First-principles data

The (110) surface of zinc-blende cadmium oxide (9.1 Å thick film) was studied in DFT (PBE), where its ionisation energy equals 5.7 eV. The (100) surface of ordered Ge0.5Si0.5O2 (P-421m) (8.6 Å thick film) was studied in HSE06@PBE, where its ionisation energy equals 9.8 eV. The (010) surface of AlTaN2O (Cc) (12.2 Å film) was studied in vdW-DF-cx, where its ionisation energy equals 5.0 eV. Within r2SCAN+rVV10, a sheet of orthorhombic GeS (Pnma) (3 layers) is found to have an ionisation energy of 5.1 eV. Experiment gives GeS (orthorhombic (GeS-type, Pnma)) an ionisation energy of 5.7 eV (photoemission).